DFT results

Pb3SiO8 (space group Cmmm, No. 65), on the lattice of Sn3SiO8 | LDA | calculated band gap Eg: 0.3 eV
NbGe2 (niobium digermanide) (space group I4/mmm, No. 139) | PET-OMAD-S (machine-learned potential) | E_form: -0.4 eV/atom [experimental value: NbGe2 (hexagonal, P6222): formation enthalpy = -87.1 kJ/mol (298 K, derived from disproportionation temperature and thermodynamic data)]
Pb2Ge2STe3 (space group R3m, No. 160), +1.2% biaxial strain in the (0001) plane | r²SCAN | mean atomic volume: 30 Å3/atom
Cd3SSeTe (space group Imm2, No. 44) | Stillinger-Weber (force field) | incompressibility: 50 GPa
Sr2Cu2In (space group Immm, No. 71) | GGA-PBEsol | mean density of states in a window of roughly ±0.2 eV centred on EF: 0.568 states/eV per atom | Hill shear modulus: 20.94 GPa | Young's modulus (Voigt–Reuss–Hill average): 54.12 GPa | intraband plasma frequency ωp (isotropic average): 3.983 eV | (ρλ)_avg over directions: 17.42 10⁻¹⁶ Ω m² | Poisson's ratio νH in the Hill approximation: 0.292
L12 Pt3Ti (space group Pm-3m) | HSE06 | mean atomic volume: 15 Å3/atom [experimental value: volume = 14.80 Å³/atom (diffraction)]
AgCuHgGeSe4 (space group I-4) | PET-OMAD-S (machine-learned potential) | mean atomic volume: 24 Å3/atom
MgCdZnS3 (space group P3m1, No. 156) | rVV10 | hole eff. mass (directional harmonic avg.): 0.443 m₀
K2AgF3 (space group Immm, No. 71) | HSE06 | calculated band gap Eg: 4.1 eV
FeGe2 (iron digermanide) (space group I4/mcm, No. 140) | HSE06 (remark: doubtful) | mean atomic volume: 15 Å3/atom
Cu2CaGeTe4 (space group I-42m, No. 121) | HSE06 | lowest zone-center optical phonon frequency (negative if imaginary): 29.25 cm-1
RbAgS (space group P-6m2, No. 187) | SCAN+rVV10 | mean atomic volume: 26 Å3/atom
NaAgTe (space group P6_3/mmc, No. 194) | SevenNet-l3i5 (machine-learned potential) | incompressibility: 30 GPa
SrTlClBr2 (space group P2_1/m, No. 11) | GGA-PBEsol | hole eff. mass (directional harmonic avg.): 1.586 m₀ | Hill shear modulus: 6.67 GPa | Young's modulus (Voigt–Reuss–Hill average): 17.81 GPa | highest Γ-point phonon frequency of the simulation cell: 186.5 cm-1 | Poisson's ratio νH in the Hill approximation: 0.335 | longitudinal sound velocity vl (polycrystalline): 2.361 km s⁻¹
CaAgZn2Al (space group Imm2) | HSE06 (remark: doubtful: it includes the strain energy of another functional's geometry) | E_form: -0.2 eV/atom
Cu2CdSiS2Se2 (space group C2, No. 5) | MS2 (remark: doubtful: it includes the strain energy of another functional's geometry) | E_form: -0.4 eV/atom
C49-titanium disilicide, +3% uniaxial strain along [001] | GGA-PBEsol (remark: without LO-TO splitting) | maximum zone-center phonon frequency (no LO-TO splitting): 442 cm-1
Zr4PdAu (space group I422) | PET-OMAD-S (machine-learned potential) | E_form: -0.4 eV/atom
MgHg4SSeTe3 (space group Cm, No. 8) | PET-MAD-S 1.6+D3(BJ) (machine-learned potential) | E_form: -0.4 eV/atom
Hf2V2CN3 (space group Pmm2) | PET-OMat-S (machine-learned potential) | mean atomic volume: 11 Å3/atom
NiSbO2 (space group C222_1, No. 20), +3% uniaxial strain along [100] | LDA | calculated band gap Eg: 0.0 eV
MgBiSbF12 (space group P1, No. 1), +1.5% biaxial strain in the (001) plane | HSE06+D3(BJ) | lowest zone-center optical phonon frequency (negative if imaginary): 66.86 cm-1
AgYTe2 (space group R3m) | r²SCAN | mean atomic volume: 37 Å3/atom
TaNb2S6 (space group Cm) | LDA | mean atomic volume: 18 Å3/atom
CrRu2In (space group R-3m, No. 166) | SevenNet-l3i5 (machine-learned potential) (remark: not the ground state) | E_form: 0.0 eV/atom
Ti2V4CN5 (space group P3m1), on the lattice of Ti2W4CN5 | r²SCAN | mean density of states in a window of roughly ±0.4 eV centred on EF: 0.355 states/eV per atom | electron spin polarization in an energy window around EF: -13.53 % | largest single-site spin moment (m_max): 0.703 μB
Ag2Al (space group Cmmm, No. 65) | HSE06 | lowest zone-center optical phonon frequency (negative if imaginary): 71.82 cm-1
HfZrO4 (HZO) (space group Pmn2_1, No. 31), +3% uniaxial strain along [100] | GGA-PBEsol | lowest zone-center optical phonon frequency (negative if imaginary): 80.42 cm-1 | average high-frequency dielectric constant: 6.027 | zero-frequency electronic refractive index (directional average): 2.455
WTaAl2 (space group Cmmm) | PET-OMAD-S (machine-learned potential) | mean atomic volume: 16 Å3/atom
ZnAlPSe (space group R3m), +2.4% biaxial strain in the (0001) plane, other dimensions held | r²SCAN | ΔE vs. the undeformed cell: 13.83 meV per atom | ⟨σ∥⟩ (tension positive): 4.149 GPa
LiGeP (space group R3m, No. 160) | BEEF-vdW | E_form: -0.2 eV/atom
K2HfF4BrCl (space group Cm) | r²SCAN | a-axis length: 12.52 angstrom | b-axis length: 6.067 angstrom | c-axis lattice parameter: 5.131 angstrom | density: 3.824 g/cm3 | avg. NN distance rNN: 2.278 angstrom | β (conventional cell): 93.45 deg